Simulation summary

Within DFT-PBEsol, As1 Fe2 Ni9 (#123) is found to have an average DOS within approximately ±0.4 eV of the Fermi level of 0.900 states/eV per atom, a near-E_F spin polarization of -45.78 % and a maximum spin magnetic moment on a single atom of 2.876 μB. Within DFT-r2SCAN, La3 Lu1 O9 Y2 (#156) (-2.25% biaxial strain in the (10-10) plane) is found to have a computed VBM–CBM gap of 3.75 eV. Cd1 Li4 N2 (#12) (+2.4% biaxial strain in the (0001) plane) was studied in DFT-HSE06, where its threshold energy for strong absorption (10 per micrometer) equals 2.878 eV, its reflectivity R(λ = 589 nm) equals 20.77 %, its optical constant n at 589 nm equals 2.674, its optical constant n at 193 nm equals 1.617 and its absorption index k at 193 nm equals 1.522. Bi2 Ca1 O6 Zr1 (#146) was studied in DFT-PBEsol, where its formation energy from the elements equals -2.33 eV per atom. Within r2SCAN+SOC, La6Bi3PTe2 (C2/m) (on the lattice of La6Bi3PSe2) is found to have an average DOS within approximately ±0.4 eV of the Fermi level of 0.357 states/eV per atom. C1 Mn1 Ta1 (#189) was studied in DFT-PBEsol, where its formation energy from the elements equals -0.34 eV per atom. Re4 Si1 Ta3 (#47) was studied in DFT-r2SCAN, where its formation energy from the elements equals -0.38 eV per atom. Within HISS+SOC, TaCu2Al5 (I4/mmm) (at 6 GPa) is found to have a mean atomic volume of 13.9 Å³ per atom. Co2 Cs1 Se2 (#139) was studied in DFT-PBEsol, where its mean atomic volume equals 21.0 Å³ per atom. Al1 Nb1 Rh4 (#216) was studied in MS-PBEl, where its formation energy from the elements equals -0.26 eV per atom. ordered Hf0.75Ti0.25O2 (#65) was studied in evGW0@r2SCAN, where its computed smallest valence-to-conduction band gap at the same k-point equals 3.663 eV. FeCoNi14 (Amm2) was studied in DFT-r2SCAN, where its formation energy from the elements equals -0.01 eV per atom. Within HSE06+D3, C6H12N2O8 (#2) (at 6 GPa) is found to have a unit cell dimension a of 6.012 angstrom, a unit-cell parameter b of 5.866 angstrom, a lattice parameter c of 7.055 angstrom, a ρ of 2.027 g/cm³, a mean distance to the closest neighbouring atom of 1.098 angstrom and a distance from oxygen to the closest atom in its first coordination shell of 0.977 angstrom. As measured, C6H12N2O8 (P-1) has a = 6.149, b = 6.198, c = 7.364 Å (single crystal, 120 K, single-crystal X-ray diffraction, on the paper's own axes). Within DFT-PBEsol, ordered Nb0.8Ta0.2C (#87) is found to have a mean atomic volume of 11.0 Å³ per atom. C2 N4 O4 S3 (#15) was studied in DFT (LDA), where its effective mass of electrons equals 2.29 m_e. Within DFT (LDA), ordered MoSSe0.5Te0.5 (#156) is found to have a directional harmonic mean hole mass ⟨1/m_h*⟩⁻¹ of 1.057 m_e. Within MS-B86bl, Ni5 Zn1 (#191) (remark: doubtful: it includes the strain energy of another functional's geometry) is found to have a formation energy from the elements of 0.19 eV per atom. Within AM05, B2 Nb1 W1 (#38) is found to have a formation energy from the elements of -0.69 eV per atom. Within PBEsol+SOC, Eu2 Ni3 (#164) is found to have an average DOS within approximately ±0.2 eV of the Fermi level of 2.693 states/eV per atom, a maximum spin magnetic moment on a single atom of 6.556 μB and a maximum on-site orbital magnetic moment (absolute value) of 0.427 μB. Mn2NiMg3 (P4/mmm) was studied in WC, where its computed VBM–CBM gap equals 0.00 eV. Within vdW-DF2, Au1 Rh2 (#164) is found to have a computed VBM–CBM gap of 0.00 eV. Fe1 Hf3 Sb2 Zr3 (#189) was studied in PET-OMat-S (machine-learned potential), where its bulk modulus B_0 equals 112 GPa. Within r2SCAN+rVV10, NiAs-type IrSn (P63/mmc) (at 12 GPa) is found to have an average DOS within approximately ±0.2 eV of the Fermi level of 0.336 states/eV per atom and an avg. Fermi velocity v_F of 8.970 10⁵ m/s. hexagonal SrNiO3 (+1.6% biaxial strain in the (11-20) plane) was studied in r2SCAN+SOC, where its strain energy E_s equals 4.625 meV per atom and its average in-plane stress (tensile positive) equals 3.803 GPa. Au1 Co3 Sn6 (#166) was studied in DFT-r2SCAN, where its average DOS within approximately ±0.2 eV of the Fermi level equals 0.511 states/eV per atom. In1 Ni12 Si3 (#123) was studied in DFT-HSE06, where its average DOS within approximately ±0.4 eV of the Fermi level equals 0.502 states/eV per atom. ordered W0.625Mo0.375 (#123) was studied in EAM (force field), where its elastic stiffness coefficient c44 equals 139.1 GPa, its polycrystalline Poisson's ratio ν (Hill average) equals 0.289, its longitudinal wave velocity of the polycrystalline aggregate equals 5.516 km s⁻¹, its transverse elastic wave velocity in the polycrystal equals 3.004 km s⁻¹ and its θ_D^el equals 396.8 K. Within rVV10, C2H5NO2 (#4) (at 4 GPa) is found to have a mean atomic volume of 6.8 Å³ per atom. As measured, C2H5NO2 (P21) at ambient pressure has a volume of 7.74 Å³/atom (100 K, diffraction). CrB-type NbB (Cmcm) (+1% biaxial strain in the (010) plane) was studied in PET-MAD-S 1.6 (machine-learned potential), where its mean atomic volume equals 11.7 Å³ per atom. When unstrained NbB (Cmcm) is measured, the volume is 11.39 Å³/atom (diffraction). Within PET-OMAD-S (machine-learned potential), As1 Cs2 P1 Si1 (#46) (remark: without LO-TO splitting) is found to have a highest-frequency Γ mode without LO–TO splitting of 459 cm^-1. Within DFT-r2SCAN, As1 Cl1 Cu2 (#156) (at 4.5 GPa) is found to have a unit cell dimension a of 3.297 angstrom, a lattice parameter c of 6.866 angstrom, a ρ of 6.101 g/cm³, a mean distance to the closest neighbouring atom of 2.330 angstrom, a distance from chlorine to the closest atom in its first coordination shell of 2.217 angstrom and a longest Cl–X distance (X = first-shell neighbor) of 2.463 angstrom. Se3 Ta2 (#11) (-3% biaxial strain in the (001) plane) was studied in HISS, where its mean atomic volume equals 19.2 Å³ per atom.